DFT results

the chromium rhenium boride Cr3Re2B (#213) was studied in DFT-PBE, where its atomic volume equals 12.1 Å^3/atom.
Within DFT-PBEsol, ordered HgS0.5Se0.5 (#8) (biaxially strained by +1.6% in the (010) plane) is found to have an atomic volume of 27.5 Å^3/atom.
the molybdenum cobalt sulfide Mo2CoS4 (#12) (biaxially strained by +0.5% in the (001) plane) was studied in MACE-MPA-0 (machine-learned potential), where its atomic volume equals 15.4 Å^3/atom. Experiment gives unstrained Mo2CoS4 (C2/m) a volume of 15.82 Å³/atom (diffraction).
ordered Hf0.25Ti0.75O2 (#115) was studied in DFT-PBE, where its atomic volume equals 12.3 Å^3/atom.
Within LAK, alpha-quartz GeO2 (#154) (biaxially strained by +1% in the (0001) plane) is found to have an atomic volume of 14.1 Å^3/atom. Measurements on unstrained GeO2 (P3221) find a volume of 13.53 Å³/atom (diffraction).
Within DFT-PBEsol, MgSiO3 (Cm) is found to have an atomic volume of 9.9 Å^3/atom. In the lab, MgSiO3 (Pbca) shows a volume of 10.42 Å³/atom (diffraction).
Within MACE-MPA-0 (machine-learned potential), monoclinic ZrO2 (P21/c) (-0.8% biaxial strain in the (010) plane) is found to have an atomic volume of 12.2 Å^3/atom. Experiment gives unstrained ZrO2 (P21/c) a volume of 11.88 Å³/atom (diffraction).
Within rev-vdW-DF2, Nb1 S1 Te1 (#164) is found to have an atomic volume of 23.4 Å^3/atom.
ordered FeAs0.5Sb0.5 (#38) (biaxially strained by +2% in the (001) plane) was studied in DFT-PBEsol, where its atomic volume equals 15.3 Å^3/atom.
Within MACE-MPA-0 (machine-learned potential), the Ca-Cu compound Ca3Cu8 (#229) is found to have an atomic volume of 17.3 Å^3/atom.
Within PET-OMAD-S (machine-learned potential), the titanium platinum palladium silicide TiPtPd2Si4 (#6) (uniaxially strained by -1% along [010]) is found to have an atomic volume of 14.8 Å^3/atom.
Within DFT-PBEsol, Ni3B (Pnma) is found to have an atomic volume of 9.1 Å^3/atom. In experiments on Ni3B (Pnma), the volume is 9.48 Å³/atom (293 K, diffraction).
ordered Hf0.5Ti0.5C (#166) was studied in DFT-PBE, where its atomic volume equals 11.4 Å^3/atom.
the yttrium scandium aluminum nitride YScAlN3 (#44) was studied in PET-OMat-S+D3(BJ) (machine-learned potential), where its atomic volume equals 11.5 Å^3/atom.
Ge1 Ni3 Si2 (#11) (biaxially strained by +2% in the (001) plane) was studied in PET-OMat-S (machine-learned potential), where its atomic volume equals 12.4 Å^3/atom.
the europium calcium germanide EuCaGe (#62) was studied in PBE+U, where its atomic volume equals 30.3 Å^3/atom.